First-principles data

Formula	Symmetry	System	expt.	Method	Remark	Result
MgKCl3	R-3	-	-	B3LYP	-	calculated bandgap energy 6.93 eV
ordered Ba0.5Ca0.5Mg2As2	Cmmm	-	-	AK13	-	threshold energy for strong absorption (10 per micrometer) 2.723 eV; R at 589 nm 27.54 %; refractive index at a wavelength of 589 nm 3.208; k at 589 nm 0.005; refractive index at a wavelength of 193 nm 1.373; k at 193 nm 2.332
1T-PdSe2	P-3m1	-	-	HSE06+D3(BJ)	-	Debye temperature from elastic wave velocities 279.0 K
UNi4Zn	F-43m	-	-	r²SCAN	-	volume 13.0 A^3/atom
Y4Ni3Pt	P4/mmm	-	-	MACE-MPA-0 (machine-learned potential)	-	C44 25.31 GPa; νH 0.346; polycrystalline longitudinal elastic wave velocity vl 4.127 km s⁻¹; shear sound speed (polycrystalline) 2.004 km s⁻¹; Debye temperature from elastic wave velocities 246.5 K
Ca2LaNaSe4	Cmmm	lattice parameters set to Ca2LaAgSe4 values	-	HSE	-	calculated bandgap energy 2.75 eV
Fe2PdPtTe8	C2/m	+2% biaxial strain in the (001) plane, other dimensions held	-	PBEsol+DMFT	-	largest paramagnetic-state d-shell local moment at long times 0.982 μB; maximum instantaneous local moment of a d shell 1.851 μB; quasiparticle mass renormalization 1.791
ordered In0.5Ga0.5Se	Imma	-	-	r²SCAN	-	formation energy per atom -0.46 eV per atom
Au2Al	Immm	lattice parameters set to Cd2Al values	unstrained Au2Al (phase not stated): band gap = 0 eV (metallic, no gap)	OFR2	-	calculated bandgap energy 0.00 eV
Sn2GeC5	Amm2	-	-	GGA-PBEsol	-	volume 12.1 A^3/atom
CsICl6	R-3	-	-	PBEsol+D3(BJ)	-	orientationally averaged effective hole mass (harmonic average) 2.038 m_0; median photon energy of the optical transitions 4.481 eV
C6H7NO3	P21/m	under 3 GPa	C6H7NO3 (P21/m) at ambient pressure: volume = 9.54 Å³/atom (200 K, diffraction)	rVV10	-	volume 8.0 A^3/atom
NbWAl6	Cmmm	-	-	GGA-PBEsol	-	volume 15.3 A^3/atom
SrP2PtO6	R-3m	-	-	HSE	-	calculated bandgap energy 2.42 eV
GdCuO2	R-3m	-	-	HSE	-	orientationally averaged effective hole mass (harmonic average) 2.361 m_0; maximum site-projected spin moment 6.840 μB
V4SnC2Se	P-6m2	-	-	SevenNet-0 (machine-learned potential)	-	lowest optical-branch frequency at the BZ center (negative for an imaginary mode) 53.07 1/cm
Ni3ZnO7	R-3	(0001) biaxial strain, ε = +1%	-	GGA-PBEsol	-	strain energy 1.995 meV atom⁻¹; average of the two in-plane principal stresses (tension taken as positive) 3.391 GPa
ordered Hf0.5Zr0.5SSe	P1	-	-	r2SCAN+rVV10	-	formation energy per atom -1.72 eV per atom
GeCl3	R-3	-	-	rev-vdW-DF2	-	threshold energy for strong absorption (10 per micrometer) 3.307 eV; R at 589 nm 11.12 %; refractive index at a wavelength of 589 nm 2.001; k at 589 nm 0.000; refractive index at a wavelength of 193 nm 2.409; k at 193 nm 1.276
EuZnIn	Imm2	(001) biaxial strain, ε = +1.6%	-	r²SCAN	-	DOS near EF (about ±0.2 eV) 1.009 states/eV per atom; spin polarisation near the Fermi level 71.09 %; maximum site-projected spin moment 6.967 μB; strain energy 3.388 meV atom⁻¹; average of the two in-plane principal stresses (tension taken as positive) 1.326 GPa
SrAuSn2	Cmcm	under uniaxial strain of +2% in the [100] direction	-	r²SCAN	-	cell parameter a 4.803 Å; unit-cell parameter b 20.23 Å; c-axis lattice parameter 4.604 Å; crystal density 7.753 g/cm3; average distance from each atom to its closest neighbor 2.934 Å; minimum distance from Au to its nearest neighbors 2.675 Å
Si4C3Ge	Pm	-	-	PET-OMat-S (machine-learned potential)	-	volume 12.7 A^3/atom
CsRbPdSi2	P3m1	-	-	r²SCAN	-	orientationally averaged effective hole mass (harmonic average) 0.607 m_0; G_Hill 7.86 GPa; Young's modulus (Voigt–Reuss–Hill average) 20.74 GPa; C11 18.63 GPa; C12 10.39 GPa
ZrSn2Se6	P-3m1	-	-	r2SCAN+D3(BJ)	-	formation energy per atom -0.82 eV per atom
Eu2O2Se	P-3m1	+4.5% [11-20] uniaxial strain, lateral dimensions fixed	-	GGA-PBEsol	-	DOS near EF (about ±0.2 eV) 1.992 states/eV per atom; spin polarisation near the Fermi level 98.33 %; maximum site-projected spin moment 6.129 μB; strain energy 15.48 meV atom⁻¹; uniaxial stress σ (positive in tension) 6.010 GPa
CoPd2	I4/mmm	-	-	PET-OMat-S (machine-learned potential)	-	G_Hill 70.79 GPa; Young's modulus (Voigt–Reuss–Hill average) 184.1 GPa; C11 272.0 GPa; C12 71.95 GPa; C13 121.9 GPa; C33 209.4 GPa
wurtzite-derived beryllium silicon nitride	-	(010) biaxial strain, ε = -1%	-	DFT-LDA	-	orientationally averaged effective hole mass (harmonic average) 0.774 m_0
Nb3Si5C8	P3m1	at 3 GPa	-	r²SCAN	-	DOS near EF (about ±0.4 eV) 0.329 states/eV per atom
LaNa2BiS4	P-1	-1% uniaxial strain along [001]	-	HSE	-	calculated minimum direct band gap 3.410 eV
lithium barium orthosilicate	I-42m	-	-	MACE-MPA-0 (machine-learned potential)	-	G_Hill 38.11 GPa; Young's modulus (Voigt–Reuss–Hill average) 98.71 GPa; C11 136.5 GPa; C12 67.42 GPa; C13 51.56 GPa; C33 115.1 GPa
C24H15F6O8BiS8	P-1	-	-	r2SCAN+rVV10	doubtful	orientationally averaged effective hole mass (harmonic average) 1.905 m_0
CrCu3	Pm-3m	lattice parameters set to CrIr3 values	-	LAK	-	DOS near EF (about ±0.2 eV) 0.375 states/eV per atom; Fermi-surface average of vF 6.299 10⁵ m/s; spin polarisation near the Fermi level -21.08 %; maximum site-projected spin moment 3.832 μB